Crystal & Symmetry & Case & Theory & Average volume per atom [Å³/atom] & lab value \\
\hline
PbZnRh$_{2}$Li$_{4}$ & I-42d & - & DFT-PBE & 15.0 & - \\
Ni$_{3}$EuCa$_{2}$Si$_{3}$ & P-62m & - & DFT-PBE & 19.6 & - \\
Co$_{5}$Fe$_{3}$ & P-4m2 & - & r2SCAN+rVV10 & 11.2 & - \\
GaTl$_{4}$Cl$_{5}$ & I4 & - & DFT-PBE & 33.9 & - \\
TiEuO$_{3}$Br & C2/m & - & DFT (r2SCAN) & 16.3 & - \\
AgRu$_{2}$Mn$_{6}$ & I4/mmm & - & DFT (r2SCAN) & 14.4 & - \\
AlNi$_{2}$NaO$_{6}$ & Cm & without spin polarization & r2SCAN+rVV10 & 9.9 & - \\
K$_{2}$Sr(OH)$_{2}$Se·6H$_{2}$O & P4mm & - & r2SCAN+rVV10 & 9.8 & - \\
CsHgIrF6 & Imma & - & DFT (r2SCAN) & 18.1 & - \\
AgInTe & Pnma & - & r2SCAN+rVV10 & 27.1 & - \\
URu2Rh & P4/mmm & - & DFT (r2SCAN) & 15.7 & - \\
CdTl$_{2}$F$_{4}$ & Pbam & - & DFT (r2SCAN) & 18.7 & - \\
AgTlTe & P6$_{3}$/mmc & - & r2SCAN+rVV10 & 29.2 & AgTlTe (Pnma): volume = 27.44 Å³/atom (diffraction) \\
Al$_{2}$Cs$_{3}$F$_{9}$ & R-3m & - & DFT (r2SCAN) & 16.2 & Al2Cs3F9 (P63/mmc): volume = 17.80 Å³/atom (295 K, diffraction) \\
EuLiSb & Pnma & - & DFT (r2SCAN) & 26.1 & - \\
CrFeNiO$_{4}$ & Imma & - & r2SCAN+U & 10.2 & - \\